Computed values

Cd4Hg3Te6I2 in Cm, (100) face by r²SCAN -> surface energy 0.2 J/m2
Cu2MnTiO6 in P-1 by r2SCAN+U -> density 5.37 g/cm³, energy above competing phases 40 meV/atom
Nb4LiNaK2O8 in P-3m1 by HSE06 -> theoretical least direct gap 2.33 eV, theoretical band gap with spin-orbit coupling 2.21 eV
Cr4NiLiS8 in F-43m by r²SCAN -> shear modulus 38 GPa, Young's modulus 98 GPa
GeO2 in Pnma by r²SCAN -> density 4.78 g/cm³, energy above competing phases 115 meV/atom, cohesive energy 4.89 eV/atom [experiment: GeO2 (tetragonal, P42/mnm): density 6.24 g/cm³, cohesive energy 4.9919 eV per atom (0 K)]
Pd2CaSeO6 in P2_1/c by r²SCAN -> volume 14 Å³/atom
AlMn3LaN4 in P4_2/m by r²SCAN -> density 5.79 g/cm³, energy above competing phases 56 meV/atom, cohesive energy 5.02 eV/atom, states at Fermi level 0.15 per eV per atom
Gd2Sr2O5 in R-3m by r²SCAN -> largest atomic moment 6.83 μB, magnetisation 0.00 T, lead of parallel spins over the best other order -4 meV per magnetic atom
Re2RuO6 in Pbcn, double counting: following, bands: r2scan, kelvin: 600 by r2SCAN+DMFT at 600 K -> magnetic ions' share of the states at the poorer edge of the gap by DMFT, taken as 0 if there is no gap or a wide band sets it 0.00 %
ZnSr2SeO6 in Fm-3m by PET-MAD, harmonic, on a structure that the potential relaxed and DFT didn't -> lowest optical phonon at Γ (negative if imaginary) by a learned potential -66 cm⁻¹, highest phonon at Γ without the LO shift by a learned potential 726 cm⁻¹, lowest phonon among the waves that double the cell (negative if imaginary) by a learned potential 27 cm⁻¹, most imaginary phonon (negative, or 0 if there is none) by a learned potential -66 cm⁻¹, top of the phonon spectrum by a learned potential 742 cm⁻¹, frequency of the octahedra's tilt (negative if imaginary) by a learned potential -66 cm⁻¹
defect chalcopyrite CdAl2S4 in I-4 by r2SCANh -> volume 23 Å³/atom [experiment: volume 22.82 Å³/atom (diffraction)]
ZnTi2GeS6 in P-3m1 by r2SCAN+rVV10 -> volume 18 Å³/atom